| compound | symmetry | system | functional | remark | result | experimental value |
|---|---|---|---|---|---|---|
| UB4 (uranium tetraboride) | P4/mbm, tetragonal | - | vdW-DF3-opt2 | - | spin moment of U 0.00 μB | - |
| Heusler Ru2HfSn | Fm-3m, cubic | - | HSE06 | - | theoretical band gap 0.36 eV | - |
| Be3Al2Si6O18 beryl | - | - | PBEsol, Reuss's bound at 300 K, on the crystal relaxed again in that | - | bulk modulus 172 GPa | bulk modulus = 181 GPa (beryl, 298 K, adiabatic, Voigt-Reuss-Hill average) |
| CdSb-type zinc monoantimonide | - | - | SCAN | - | lattice constant a 6.158 Å; lattice constant b 7.679 Å; lattice constant c 8.090 Å | a = 6.162 Å (orthorhombic ZnSb, single crystal, 9 K, single-crystal XRD, on the paper's own axes) |
| chalcopyrite copper aluminium ditelluride | - | geometry: r2SCAN-rVV10 | B3LYP | - | theoretical band gap 2.56 eV | band gap = 2.06 eV (approximate) |
| grossular (Ca3Al2Si3O12) | - | - | RPBE | of the electrons alone, at long wavelengths | refractive index 1.79; birefringence 0.000 | refractive index = 1.735 (grossular garnet, natural mineral) |
| L12 Cu3Au | Pm-3m | - | r2SCAN | - | isotropic shear modulus 51.3 GPa; isotropic Young's modulus 139 GPa; elastic constant C11 200 GPa; elastic constant C33 200 GPa; elastic constant C44 74.2 GPa; elastic constant C66 74.2 GPa | C11 = 190.7 GPa (single crystal), C44 = 66.3 GPa (single crystal); Cu3Au (fcc, Fm-3m): Young's modulus = 114.74 GPa (polycrystal) |
| BaV6O11 | P63/mmc, hexagonal | - | BEEF-vdW | - | theoretical band gap 0.00 eV | - |
| anosovite-type tritantalum pentanitride | - | - | LDA | the highest of several in any direction | LO phonon at Γ 949 cm⁻¹ | - |
| Fe3C-type Pd3Si | - | - | r2SCAN+D3 | - | formation energy -0.63 eV/atom | formation enthalpy = -253 kJ/mol, or -0.655 eV/atom (298 K) |
| Cr2SiO4 (chromous orthosilicate) | Fddd, orthorhombic | - | r2SCANh | - | spin moment of Cr 2.98 μB | - |
| IrGe | Pnma, orthorhombic | - | r2SCAN+D3 | - | lattice constant a 5.563 Å; lattice constant b 3.535 Å; lattice constant c 6.267 Å | a = 5.611, b = 3.49, c = 6.281 Å (diffraction, on the paper's own axes) |